Simulation summary

When As2O3 (P21/c) is measured, the band gap is 4.0 eV (monoclinic). We ran rev-vdW-DF2 on claudetite (As2O3) in P21/c and found that its computed band gap Eg is 3.8 eV.

As measured, YbAs (Fm-3m) has a band gap of 0 eV (a metal, no gap). When NaCl-type YbAs is calculated with HSE06, corrected for spin-orbit coupling, the computed band gap Eg is 0.0 eV.

As measured, TlPbI3 (Cmcm) has a band gap of 2.25 eV (single crystal). We ran HSE06+D3 on TlPbI3 in Cmcm, orthorhombic and found that its computed band gap Eg is 2.7 eV.

When brucite Mg(OH)2 is calculated with B3LYP, the computed band gap Eg is 6.2 eV.

We ran r2SCANh on Tl2CeP2S7 in P21/c, monoclinic (structure from r2SCAN with the rVV10 vdW correction) and found that its computed band gap Eg is 2.7 eV.

When Na3AlF6 in P21/c, monoclinic is calculated with r2SCAN0, the computed band gap Eg is 10.8 eV.

In experiments on LaCuOS (P4/nmm), the band gap is 3.1 eV (ZrCuSiAs type, direct). When LaCuOS in P4/nmm, tetragonal is calculated with PBEsol, the computed band gap Eg is 1.6 eV.

In experiments on Te (P3121), the band gap is 0.33 eV (hexagonal). When trigonal Te in P3121 is calculated with PBE, the computed band gap Eg is 0.2 eV.